| Crystal | Space group | Case | Functional | Remark | Result | measured |
|---|---|---|---|---|---|---|
| cubic Al3Ag | Pm-3m, cubic | - | MACE-MPA-0 (machine-learned potential) | - | Voigt–Reuss–Hill shear modulus 11.09 GPa; E_Hill 31.77 GPa; c11 112.0 GPa; c12 61.61 GPa; c44 5.93 GPa; Poisson's ratio (Voigt–Reuss–Hill average) 0.432 | - |
| monoclinic MgAlSe2I | P2/m, monoclinic | +1.8% [001]/[010] shear strain | GGA-PBEsol | - | avg. NN distance r_NN 2.581 Å; shortest Al–neighbor distance in the first coordination shell 2.454 Å; longest Al–X distance (X = first-shell neighbor) 2.492 Å | - |
| monoclinic Mo2Re2ZnAl | Cm, monoclinic | (100) biaxial strain, ε_∥ = +3.6%, ε_⊥ = 0 | GGA-PBEsol | - | avg. NN distance r_NN 2.677 Å; shortest Zn–neighbor distance in the first coordination shell 2.760 Å; longest Zn–X distance (X = first-shell neighbor) 3.305 Å | - |
| orthorhombic NbMoO5 | Amm2, orthorhombic | -1.5% [001] uniaxial strain | RPBE | - | net spin moment 0.1 μB/atom | - |
| monoclinic NaBiO2 | C2/c, monoclinic | +1.5% [001] uniaxial strain, lateral dimensions fixed | PBE+D4 | - | hole effective mass (harmonic mean over directions) 0.463 m0; elastic strain energy 1.499 meV/atom; uniaxial normal stress (compression negative) 2.034 GPa | - |
| tetragonal W3MoO12 | I4mm, tetragonal | +1.6% [001] uniaxial strain | rev-vdW-DF2 | - | effective mass of electrons 0.25 m0 | - |
| isoferroplatinum (Pt3Fe) | - | - | SevenNet-l3i5 (machine-learned potential) | not the ground state | average volume per atom 15 A^3/atom | volume 14.42 Å³/atom (diffraction) |
| rhombohedral Mg2WGeO6 | R3, rhombohedral | - | GGA-PBE | doubtful | effective mass of electrons 4.31 m0 | - |
| trigonal sulfur (S) | P3221, trigonal | +3% [1-100] uniaxial strain | HSE | - | computed band gap E_g 2.8 eV | unstrained S (Fddd): band gap 2.5 eV |
| MnFeTe2 | P-3m1 | -1% uniaxial strain along [0001] | LDA | - | average v_F 3.078 10⁵ m/s; maximum spin magnetic moment on a single atom 3.941 μB | - |
| C54 titanium disilicide | Fddd, orthorhombic | - | LDA | doubtful: it includes the strain energy of another functional's geometry | E_f -0.7 eV per atom | formation enthalpy -170 kJ/mol (give or take 0.029, by high-temperature calorimetry) |
| tetragonal WNbC2 | P4/mmm, tetragonal | - | GGA-PBEsol | - | bulk modulus B_0 356 GPa | - |
| tetragonal Sr2BiTaO6 | P4/mmm, tetragonal | - | GGA-PBEsol | - | electronic DOS in a window of about ±0.2 eV centered on the Fermi energy 0.088 states/eV per atom | - |
| orthorhombic Fe3PtNi8 | Pmmm, orthorhombic | -3% equibiaxial strain in (100) | GGA-PBEsol | - | longest Ni–X distance (X = first-shell neighbor) 2.591 Å; perpendicular strain ε_⊥ along the (100) normal 3.379 % | - |
| tetragonal barium titanate | - | - | GW (G₀W₀@PBE) | - | computed band gap E_g 3.3 eV | band gap 3.2 eV |
| PdCo | P-3m1 | - | LDA | - | net spin moment 1.0 μB/atom | PdCo (Fm-3m): saturation moment per atom 1.16 μB (extrapolated to 0 K and infinite field, magnetic induction) |
| Ga2PAs | Cm | - | LDA | - | hole effective mass (harmonic mean over directions) 0.157 m0 | - |
| orthorhombic La-123 (Ba2LaCu3O7) | Pmmm, orthorhombic | +2% equibiaxial strain in (001) | GGA-PBEsol | - | unit-cell edge length a 3.947 Å; unit cell dimension b 3.994 Å; cell parameter along the c axis 11.48 Å; theoretical density 6.571 g/cc; avg. NN distance r_NN 2.127 Å; shortest Cu–neighbor distance in the first coordination shell 1.844 Å | Ba2LaCu3O7 (La-123 structure, Pmmm): a = 3.923, c = 11.782 Å (X-ray diffraction, on the paper's own axes) |
| GeSnI4 | - | two-dimensional crystal | GGA-PBE | doubtful | hole effective mass (harmonic mean over directions) 1.181 m0 | - |
| monoclinic Nb4AsP3 | C2, monoclinic | +3% [010] uniaxial strain | GGA-PBEsol | - | longest Nb–X distance (X = first-shell neighbor) 2.587 Å; average transverse strain -0.777 % | - |
| monoclinic Co4HfZrSi4 | C2/m, monoclinic | - | MACE-MPA-0 (machine-learned potential) | - | average volume per atom 14 A^3/atom | - |
| SnTiN2Cl2 | Pmm2 | - | PBE+D3(BJ) | doubtful | hole effective mass (harmonic mean over directions) 0.602 m0 | - |
| Nd2CuO4 | I4/mmm | +1.5% uniaxial strain along [100] | GGA-PBEsol | - | cell parameter along the c axis 11.73 Å; theoretical density 7.706 g/cc; avg. NN distance r_NN 2.144 Å; shortest Nd–neighbor distance in the first coordination shell 2.292 Å; longest Nd–X distance (X = first-shell neighbor) 2.312 Å; average transverse strain -0.484 % | unstrained Nd2CuO4 (T' (Nd2CuO4 type), I4/mmm): a = 3.945, c = 12.174 Å (polycrystal, oxygen content 3.95 by TGA, powder XRD); unstrained Nd2CuO4 (tetragonal, I4/mmm): density 7.3 g/cm³ |
| α-cristobalite-like carbon dioxide | P41212, tetragonal | - | CHGNet 0.3.0 (machine-learned potential) | - | c44 127.0 GPa; Poisson's ratio (Voigt–Reuss–Hill average) 0.134; speed of sound (longitudinal, polycrystalline) 8.563 km/s; transverse elastic wave velocity in the polycrystal 5.566 km/s; Debye temperature (elastic) 915.8 K | CO2 (Pa-3): Poisson's ratio 0.26 (80 K), longitudinal speed of sound 2.9 km/s (80 K, sound velocity measurement by Yamashita and Kato), transverse speed of sound 1.65 km/s (80 K, sound velocity measurement by Yamashita and Kato); CO2 (solid, Pa-3): Debye temperature 140 K (calorimetric, from low-temperature heat capacity) |
| Mg3Zn2S3Se2 | R3m | - | SevenNet-l3i5 (machine-learned potential) | without LO-TO splitting | top zone-centre optical mode 370 cm^-1 | - |
| SrAl2TiO6 | I-42m | - | GGA-PBE | - | hole effective mass (harmonic mean over directions) 1.034 m0 | - |
| Al4PSb3 | Pmm2 | +2% biaxial strain in the (001) plane | GGA-PBEsol | - | lowest optical phonon frequency at Γ (imaginary shown as negative) 59.51 cm^-1 | - |
| tetragonal CdAlInTe4 | I-4, tetragonal | - | SevenNet-l3i5 (machine-learned potential) | - | E_f -0.4 eV per atom | - |
| InGa2AlO6 | R3 | - | r²SCAN | doubtful: it includes the strain energy of another functional's geometry | E_f -2.3 eV per atom | - |
| hexagonal Ti3Co3PbSi2 | P-62m, hexagonal | - | LDA (VWN) | - | electronic DOS in a window of about ±0.2 eV centered on the Fermi energy 0.763 states/eV per atom | - |
| simple cubic germanium | - | - | GGA-PBEsol | - | computed band gap E_g 0.0 eV | - |
| rhombohedral Zr3CN | R-3, rhombohedral | +1.6% [0001] uniaxial strain | r²SCAN | - | unit-cell edge length a 5.676 Å; cell parameter along the c axis 16.23 Å; theoretical density 6.595 g/cc; avg. NN distance r_NN 2.299 Å; shortest N–neighbor distance in the first coordination shell 2.299 Å; longest N–X distance (X = first-shell neighbor) 2.330 Å | - |